DFT results

| Formula | Symmetry | measured | Functional | Result |
|---|---|---|---|---|
| beta-lithium beryllium silicate | - | volume 8.88 Å³/atom (diffraction) | DFT (r2SCAN) | mean atomic volume 8.8 A^3/atom |
| ThCu₄Al₈ | No. 139 | - | DFT (r2SCAN) | enthalpy of formation -0.30 eV per atom |
| Ba₃H₅I | No. 187 | - | r2SCAN+rVV10 | calculated E_g 2.75 eV |
| cation-ordered orthorhombic zinc titanium nitride | - | - | DFT (r2SCAN) | density 4.90 g/cm³; ΔE vs. competing phases -57 meV per atom; cohesive energy 5.00 eV per atom |